DFT results

r2SCAN+rVV10 gives tetragonal Se4 Te1 Zn5 (I4̄m2, no. 119) a density of 5.44 g/cm³, an energy above competing phases of 14 meV/atom and a cohesive energy of 2.93 eV/atom.
r2SCAN gives the point defect Oᵢ in orthorhombic Al1 Ba4 Si3 (Pmm2, no. 25) a binding energy of one added O atom of 5.21 eV, a volume that one added O atom takes up of 2.5 Å³ and a change of the cell's net moment with one O atom added of -3.74 μB.
r2SCAN predicts that a (102)-oriented surface of monoclinic Ga1 In1 Te1 (P2₁/m, no. 11) has a surface energy of 0.23 J/m2.
r2SCAN gives tetragonal Bi1 O2 Y2 (I4/mmm, no. 139) an elongation of the equilibrium shape of 1, a flatness of the equilibrium shape of 1.02, a share of the equilibrium shape on its main form of face of 42 %, a mean surface energy of the equilibrium shape of 0.87 J/m², a formation energy of a 5 nm particle of -2.801 eV per atom and a sphericity of the equilibrium shape of 0.92.
r2SCAN gives YMn2Ge2 (I4/mmm) an energy of the cheapest swap of two unlike atoms of 2.39 eV.
Experimentally, Hf2 Pd1 (I4/mmm) has a volume of 19.48 Å³/atom (diffraction). r2SCAN predicts that tetragonal Hf2 Pd1 (I4/mmm, no. 139) has a volume of 19.3 Å³/atom.
r2SCAN, without spin-orbit coupling, over all directions gives rhombohedral As1 In1 O3 (R3m, no. 160) a mean electron effective mass of 0.50 m_e.
r2SCAN+U predicts that tetragonal Ge1 Ni1 O6 Te1 (P4₂nm, no. 102) has a volume of 10.3 Å³/atom.
r2SCAN gives cubic Cu63 W1 (Fm3̄m, no. 225) a volume of 11.5 Å³/atom.
r2SCAN predicts that monoclinic Ba4 Ge2 O1 (P2₁/m, no. 11) has a density of 4.84 g/cm³, an energy above competing phases of 106 meV/atom, a cohesive energy of 3.86 eV/atom and a states at Fermi level of 0.17 per eV per atom.
r2SCANh gives monoclinic Mo12 O48 Pb1 Zn11 (C2, no. 5) a calculated band gap of 2.32 eV.
r2SCANh predicts that CaAg2Se2 (P-3m1) has a formation energy of -1.04 eV/atom.
r2SCAN predicts that rhombohedral Mg2 Rh3 Si1 (R3̄m, no. 166) has a shear modulus of 68 GPa and a Young's modulus of 178 GPa.
r2SCAN predicts that the point defect Va_O× in cubic double perovskite Sr₂CrReO₆ (O-rich) has a formation energy of 5.20 eV.
r2SCAN+rVV10 gives a (111)-oriented surface of orthorhombic Ge1 Hf1 Ti2 (Cmcm, no. 63) a surface energy of 2.30 J/m2.
r2SCAN predicts that monoclinic As1 S2 (C2/m, no. 12) has a barrier to sliding of 1.27 meV/Å² and a barrier to sliding, at the harder gap if there are two of 1.27 meV/Å².
r2SCAN predicts that hexagonal Ga1 Mg6 Sn2 (P6̄2m, no. 189) has a formation energy of -0.18 eV/atom.
r2SCAN+U predicts that trigonal Al1 Ba2 Cr2 F11 (P3₂, no. 145) has a largest atomic moment of 3.07 μB, a magnetisation of 0.00 T and a lead of parallel spins over the best other order of -8 meV per magnetic atom.
RPBE predicts that a (100)-oriented surface of cubic Cu2 Mn1 Te2 (F4̄3m, no. 216) has an adsorption energy of C by RPBE of 3.81 eV.
band alignment (HSE06, as a correction to r2SCAN) gives a (201̄)-oriented surface of monoclinic Cr1 La2 O6 (C2/c, no. 15) a barrier for electrons from cubic SiC by HSE06 of 0.50 eV, a barrier for holes from cubic SiC by HSE06 of 0.81 eV and a limiting barrier from cubic SiC by HSE06 at the most stable face of 0.50 eV.
r2SCAN predicts that the point defect Cuᵢ in tetragonal Cd2 Pd5 Tl1 (I4/mmm, no. 139) has a binding energy of one added Cu atom of -2.35 eV, a volume that one added Cu atom takes up of 22.3 Å³ and a change of the cell's net moment with one Cu atom added of 0.00 μB.
r2SCAN+rVV10 predicts that a (010)-oriented surface of monoclinic F56 I8 Xe7 Zn1 (C2/m, no. 12) has a surface energy of 0.14 J/m2.
HSE06 predicts that Sc2GeP (Cmcm) has a volume of 18.9 Å³/atom.
HSE06 predicts that monoclinic Al3 B1 N4 (Cm, no. 8) has a calculated least direct gap of 5.31 eV.
r2SCAN gives BaPt5Si2 (Immm) a shear modulus of 59 GPa and a Young's modulus of 155 GPa.
the study of a defect (r2SCAN+rVV10, against HSE06's band edges) predicts that Co on Ga's site in Ga3AsTe2Se (Cm) has a defect's formation energy in mid-gap, under the growth that favours it of 0.94 eV.
Experiment gives YMg (Pm-3m) a formation enthalpy of -25.2 kJ/mol (powder). r2SCAN gives B2 YMg (Pm3̄m, no. 221) a formation energy of -0.12 eV/atom.
the study of doping limits (r2SCAN+rVV10, against HSE06's band edges) predicts that tetragonal Mg1 O5 Zn4 (I4̄m2, no. 119) has a n-type doping limit below the conduction-band bottom of -1.72 eV and a p-type doping limit above the valence-band top of 0.00 eV.
r2SCAN gives monoclinic Te4 Ti2 V1 (C2/m, no. 12) a net magnetic moment of 0.14 μB/atom.
r2SCAN predicts that Ca2Au6Ge3 (P-62m) has a bulk modulus of 83 GPa.
r2SCAN+U+rVV10 predicts that a (110)-oriented surface of monoclinic Ba2 O4 V1 (P2₁/c, no. 14) has a surface energy of 0.86 J/m2.
r2SCAN predicts that monoclinic As2 Au1 (C2/c, no. 15) has a formation energy of -0.04 eV/atom.